Calculated properties

Within SevenNet-l3i5 (machine-learned potential), TiTaAl2 (P3m1, #156) is found to have a cell volume per atom of 17 A^3/atom.

Within PBE, Nb4CN3 (P3m1, #156) is found to have a cell volume per atom of 13 A^3/atom.

Within LDA, Mg2ZnO3 (P-3m1, #164) is found to have a cell volume per atom of 9 A^3/atom.

InB2AlN4 (P3m1, #156) was studied in PET-OMAD-S (machine-learned potential), where its cell volume per atom equals 9 A^3/atom.

When NaI (Fm-3m) at ambient pressure is measured, the volume is 33.90 Å³/atom (diffraction). rock-salt NaI (pressure: 1.5 GPa) was studied in PBE+D3(BJ), where its cell volume per atom equals 31 A^3/atom.

MnFePt (P3m1, #156) was studied in PBEsol (remark: not the ground state), where its cell volume per atom equals 13 A^3/atom.

Within PBEsol, NbNiGe2Si2 (C2, #5) (pressure: 5 GPa) is found to have a cell volume per atom of 14 A^3/atom.

Ge5Si3 (R3m, #160) (+0.75% uniaxial strain parallel to [0001]) was studied in LAK, where its cell volume per atom equals 23 A^3/atom.

Within LDA, Se2SiO6 (P2_1/c, #14) is found to have a cell volume per atom of 12 A^3/atom.

Within PBE, LaFe2BSi (Cmcm, #63) is found to have a cell volume per atom of 15 A^3/atom.

Experiment gives As (R-3m) a volume of 21.53 Å³/atom (diffraction). Within PBEsol+D3(BJ), simple cubic As is found to have a cell volume per atom of 19 A^3/atom.

PbCd2SeTe2 (Imm2, #44) was studied in r2SCAN, where its cell volume per atom equals 37 A^3/atom.

HfTiO4 (P-4m2, #115) (pressure: 12 GPa) was studied in PET-MAD-S 1.6 (machine-learned potential), where its cell volume per atom equals 10 A^3/atom.

Within PBE, Cu2InGaSe4 (I-4) (-1.5% biaxial strain in the (001) plane) is found to have a cell volume per atom of 24 A^3/atom.

Hg2SeTe (R3m, #160) was studied in WC, where its cell volume per atom equals 32 A^3/atom.

Within RPBE, Ga5AlPSb5 (Cm) is found to have a cell volume per atom of 30 A^3/atom.

Experiment gives unstrained TiO2 (P42/mnm) a volume of 10.41 Å³/atom (diffraction). Within Buckingham (force field), rutile TiO2 (+1% uniaxial strain parallel to [001]) is found to have a cell volume per atom of 10 A^3/atom.

Pt2Ge (P6_3/mmc, #194) was studied in SevenNet-l3i5 (machine-learned potential) (remark: doubtful: it relaxed to a cell whose proportions differ from the given one's by over 8%), where its cell volume per atom equals 16 A^3/atom.

Within MACE-MPA-0 (machine-learned potential), Mg2CdZnO4 (P4/mmm, #123) (-0.5% equibiaxial strain in (100)) is found to have a cell volume per atom of 11 A^3/atom.

Pb2SnSSe2 (Immm) was studied in PBE, where its cell volume per atom equals 29 A^3/atom.

TiNiCuAl (P4mm, #99) (-1.2% equibiaxial strain in (001)) was studied in EAM (force field) (remark: doubtful: it relaxed to a cell whose proportions differ from the given one's by over 8%), where its cell volume per atom equals 14 A^3/atom.

Within PBE+U, Cd2CoGeO5 (P2_1, #4) is found to have a cell volume per atom of 13 A^3/atom.

GeVCSn (P3m1, #156) was studied in MACE-MPA-0 (machine-learned potential), where its cell volume per atom equals 18 A^3/atom.

Within WC, Ni2GeSi (Pmm2, #25) (-1% uniaxial strain parallel to [100]) is found to have a cell volume per atom of 12 A^3/atom.

Within PBEsol, B2 IrAl (Pm-3m) is found to have a cell volume per atom of 13 A^3/atom.

Within PBE, ZnZrF6 (Fm-3m) is found to have a cell volume per atom of 17 A^3/atom.

La2LuAlO6 (C2/m) (-3.6% uniaxial strain along [010]) was studied in PBEsol, where its cell volume per atom equals 12 A^3/atom.

Pt3NiGeSi3 (Pm) (+2% uniaxial strain along [001]) was studied in PET-OMat-S (machine-learned potential), where its cell volume per atom equals 15 A^3/atom.

Within PBEsol, Zn3As2S2Cl8 (C2/m, #12) (pressure: 1 GPa) is found to have a cell volume per atom of 22 A^3/atom.

GaAl (Pm-3m, #221) was studied in PBE, where its cell volume per atom equals 18 A^3/atom.

MnFeCoPd (Amm2, #38) (-3% equibiaxial strain in (001)) was studied in PBE, where its cell volume per atom equals 13 A^3/atom.

Within PET-OMat-S (machine-learned potential), Y3Hf3CoHg2 (Amm2, #38) (-1.6% uniaxial strain parallel to [010]) is found to have a cell volume per atom of 24 A^3/atom.